First-principles data

We ran MVS on SnGe3S8 [P-4] (on the lattice of SnGe3Se8) and found that its calculated lowest direct bandgap is 3.280 eV. We ran optB88-vdW on cubic BaF2 [Fm-3m] and found that its average volume per atom is 19.8 Å³ per atom. In the lab, it shows a volume of 19.86 Å³/atom (diffraction). We ran BLYP on Fe3Ge [Pm-3m, no. 221] (-1.6% equibiaxial strain in (001)) and found that its net spin moment is 1.60 μB per atom. As measured, unstrained Fe3Ge (cubic, Pm-3m) has a saturation moment per atom of 1.65 μB. When Sr2CuZnO4 [P4/mmm, no. 123] (+2% equibiaxial strain in (001)) is calculated with r²SCAN, the calculated band gap is 0.00 eV. We ran r²SCAN on MgAuZn2Se4 [I-42m, no. 121] (+2.4% equibiaxial strain in (001)) and found that its ε⊥ (normal to the (001) plane) is -3.136 %. When Nb6VAl [Cmmm, no. 65] is calculated with PET-MAD-S 1.6 (machine-learned potential), the average volume per atom is 17.3 Å³ per atom. We ran SevenNet-l3i5 (machine-learned potential) on Sc2InGaN4 [Pm, no. 6] and found that its lowest zone-center optical phonon frequency (negative if imaginary) is 102.0 1/cm. When YZnSi [I4_1md, no. 109] is calculated with GGA-PBEsol, the lowest zone-center optical phonon frequency (negative if imaginary) is 99.49 1/cm, the basal-plane resistivity due to electron-phonon scattering at 300 K is 26.64 μΩ·cm, the phonon-induced electrical resistivity in the c direction at 300 K is 23.60 μΩ·cm, the e-ph coupling constant is 0.378 and the electronic mean free path at T = 300 K is 6.590 nm. We ran GGA-PBEsol on AuCrS2 [R-3m] (+2% biaxial strain in the (10-10) plane, other dimensions held) and found that its net spin moment is 0.00 μB per atom. We ran PET-OMat-S (machine-learned potential) on Y2NiAg [Amm2, no. 38] and found that its GH is 23.08 GPa, its Young's modulus (Voigt–Reuss–Hill average) is 62.34 GPa, its Poisson's ratio from the Hill-averaged bulk and shear moduli is 0.351, its polycrystalline longitudinal sound velocity is 3.981 km/s, its speed of sound (shear waves, polycrystal) is 1.908 km/s and its elastic-constant Debye temperature TD is 226.1 K. When trigonal BaSi2 [P-3m1] is calculated with r²SCAN, the cell length a is 4.054 Å, the c is 5.378 Å, the ρ_calc is 4.198 g/cc, the mean NN distance is 2.731 Å, the shortest Ba–neighbor distance in the first coordination shell is 3.312 Å and the longest Ba–neighbour distance in the first coordination sphere is 3.312 Å. In experiments on it, a = 4.047, c = 5.33 Å (diffraction) and the density is 4.26 g/cm³ (high-pressure form, EuGe2 type). We ran GGA-PBEsol on In3BN3P [P3m1] (+2% biaxial strain in the (11-20) plane, other dimensions held) (remark: doubtful: the smearing may have much effect on the result; without LO-TO splitting) and found that its highest Γ-point phonon frequency is 849 1/cm. We ran GGA-PBEsol on RbZn4P3 [R-3m] and found that its ρ_calc is 4.577 g/cc, its mean NN distance is 2.490 Å, its cell length a is 3.997 Å, its c is 34.61 Å and its Rb-site bond length averaged over the 18 nearest neighbours is 3.686 Å. We ran r²SCAN+rVV10 on HfWMo2Te8 [C2, no. 5] and found that its average volume per atom is 26.7 Å³ per atom. When Cd4SSe3 [R3m, no. 160] is calculated with HSE, the average volume per atom is 28.1 Å³ per atom. When ScRh3B2 [P6/mmm, no. 191] is calculated with PBEsol+DMFT, the largest lasting magnetic moment of any d shell in the paramagnetic regime is 0.058 μ_B, the highest instantaneous on-site magnetic moment of the d electrons is 1.238 μ_B and the quasiparticle mass enhancement factor m*/mb is 1.064.